When the Pt-Tl compound Pt$_3$Tl (Pm$\bar{3}$m) is calculated with DFT-PBEsol, the ΔH$_f$ is 0.0 eV atom⁻¹.
We ran r²SCAN+D3(BJ) on As$_2$Se$_3$ (P$\bar{3}$m1) and found that its average volume per atom is 23 Å³ per atom. In experiments on As2Se3 (P21/c), the volume is 25.62 Å³/atom (diffraction).
When Cs$_2$KTlF$_4$ (cesium potassium thallium fluoride) (Cm) is calculated with PET-MAD-S 1.6 (machine-learned potential), the polycrystalline transverse sound velocity is 1.151 km s⁻¹ and the Debye characteristic temperature from elastic data is 132.4 K.
We ran DFT (r2SCAN) on NaLiAgSb (sodium lithium silver antimonide) (F$\bar{4}$3m) and found that its average volume per atom is 20 Å³ per atom.